crystal	space group	case	functional	remark	result	expt.
monoclinic AlCa2GaIr2 (001) surface	C2/c, No. 15	6.2 Å thick layer	r²SCAN+D3(BJ)+SOC	-	calculated band-gap energy 0.0 eV	-
Fr2MgS2	Ibam	-	HSE06	-	unit-cell parameter a 7.583 Å; lattice parameter b 14.17 Å; lattice parameter c 6.588 Å	-
tetragonal Nb6PtV	I4/mmm, No. 139	-	PET-OMAD-S (machine-learned potential)	-	min. optical phonon freq. at Γ (imag. as negative) 101.9 cm-1	-
Si2TaTi	-	(11-20)-oriented slab, film thickness ~7 Å, {110}-oriented with respect to the parent cubic axes, Al in place of the outermost Si	PBEsol	-	nearest-neighbor distance averaged over all atoms 2.508 Å; vertical height h between the lowest and highest atoms 6.767 Å; distance from a substituted site to the nearest host atom in the film 2.606 Å	-
orthorhombic Cu2In3Ni2	Fmm2, No. 42	-	HSE06	-	D(E) averaged from about 0.4 eV below to about 0.4 eV above E_F 0.269 states/eV per atom	-
orthorhombic Ni2YZn (001) surface	Pmma, No. 51	13.0 Å thick layer	LDA	-	D(E) averaged from about 0.2 eV below to about 0.2 eV above E_F 0.629 states/eV per atom	-
tetragonal PtRuW2 (100) surface	I4/mmm, No. 139	3.9 Å thick layer	r²SCAN+SOC	-	calculated band-gap energy 0.0 eV	-
Rh2O3(II)-type Fe2O3	-	C-on-O substitution (site 1 of 2), on 1 of 24 sublattice sites	HISS	-	largest local spin magnetic moment μ_spin 4.212 μ_B	-
rhombohedral LaO6Sc3	R3, No. 146	neutral missing La atom, vs. pure elements, 40 atoms/cell	r²SCAN+D3(BJ)	doubtful: it includes the strain energy of another functional's geometry	E_f 13.4 eV	-
rhombohedral AgF2H (11-20) surface	R-3m, No. 166	9.2 Å thick layer	PBEsol	-	calculated direct band gap 1.709 eV	-
TiNi2Al5	I4/mmm	neutral C interstitial, 32-atom cell	r²SCAN+rVV10	-	D(E) averaged from about 0.4 eV below to about 0.4 eV above E_F 0.301 states/eV per atom	-
KAuCl4	P21/c	Ge substituting for Au (site 1 of 2), 1 in 4	BLYP	-	net spin magnetization integrated over the cell 1 μ_B; largest local spin magnetic moment μ_spin 0.390 μ_B	-
tetragonal ordered Sr1.5Ca0.5Zn	P4/mmm, No. 123	-	r2SCAN	-	D(E) averaged from about 0.2 eV below to about 0.2 eV above E_F 0.827 states/eV per atom	-
HfPtS4	C2/m	-	HSE06+D3(BJ)	-	calculated band-gap energy 1.7 eV	-
tetragonal ordered Ga0.5Al0.5Bi (110) surface	I-42d, No. 122	6.7 Å thick layer	r2SCAN	-	γ_surf 0.5 J/m²	-
Rb2HgO2	I4/mmm	Li substituting for Hg, 1 in 9	r2SCAN	-	unit-cell parameter a 4.123 Å; lattice parameter c 14.21 Å; average distance from the dopant site to its 2 nearest neighbors 1.789 Å; change in cell volume per atom -0.829 %	-
Ga8AsP3Sb4	C2/m	-	PBEsol	-	heat of formation 0.0 eV per atom	-
MoVPt2Se8	P2	sheet, 1 layer	HSE06	doubtful	largest local spin magnetic moment μ_spin 1.755 μ_B	-
C54 TiGe2	Fddd	(010) surface, 10.7 Å film	LDA	-	D(E) averaged from about 0.2 eV below to about 0.2 eV above E_F 0.510 states/eV per atom	-
cubic MgS8V4	F-43m, No. 216	P-on-S substitution (4-fold site), on 1 of 32 sublattice sites	PBEsol	doubtful: it includes the strain energy of another functional's geometry	ΔE_sub 2.1 eV	-
triclinic CuO6Ta2 (001) surface	P-1, No. 2	17.8 Å thick layer	HSE12s	not the ground state	largest local spin magnetic moment μ_spin 0.841 μ_B	-
trigonal CHfSZr	P-3m1, No. 164	neutral S-on-C antisite (next to 6 Zr), vs. pure elements, 32 atoms/cell	PBEsol	-	E_f 0.1 eV	-
orthorhombic BaCl2O6 (010) surface	Fdd2, No. 43	6.7 Å thick layer	r2SCAN	-	E_vac − E_CBM 1.6 eV	-
γ-InSe	-	Si-on-Se substitution (site 2 of 2), on 1 of 14 sublattice sites	HSE06	-	calculated max. energy gap near E_F 0.704 eV; calculated energy gap between occupied and unoccupied states 0.704 eV	undoped InSe (R3m): band gap 1.26 eV (300 K, Photoluminescence)
trigonal AuSiSr	P-3m1, No. 164	-	vdW-DF3-opt2	-	D(E) averaged from about 0.4 eV below to about 0.4 eV above E_F 0.630 states/eV per atom	-
L21 AlCu2Ti	-	W-on-Cu substitution, on 1 of 16 sublattice sites	r2SCAN	-	ΔE_sub 1.1 eV	-
tetragonal Br5ClCs2Ti (100) surface	I4mm, No. 107	11.2 Å thick layer	HISS+SOC	-	calculated band-gap energy 3.1 eV	-
TaSn2S2Se4	P3m1	neutral Se vacancy (site 3 of 4), 36-atom cell	r²SCAN+D3(BJ)	-	D(E) averaged from about 0.4 eV below to about 0.4 eV above E_F 0.265 states/eV per atom	-
orthorhombic CsI3Pb (100) surface	Cmcm, No. 63	9.4 Å thick layer	PBEsol	-	ionisation energy 5.5 eV	CsI3Pb (orthorhombic perovskite, Pnma): ionisation energy 6.25 eV (film, UPS with fitted band onset)
monoclinic Ge2Si3Sn	Cm, No. 8	-	r2SCAN	-	unit-cell parameter a 17.57 Å; lattice parameter b 4.023 Å; lattice parameter c 8.059 Å	-
AuCuRb2Te2	-	(100)-oriented slab, slab thickness of about 8 Å, surface indexed in the ordered cell	TASK	-	ionisation energy 3.3 eV	-
stannite Cu2S4SnZn	-	Ta-on-Sn substitution, on 1 of 4 sublattice sites	r²SCAN+rVV10	doubtful: the moment doesn't fit the electron count, so bands are partly filled on this k-mesh	net spin magnetization integrated over the cell 0.774 μ_B; largest local spin magnetic moment μ_spin 0.440 μ_B	-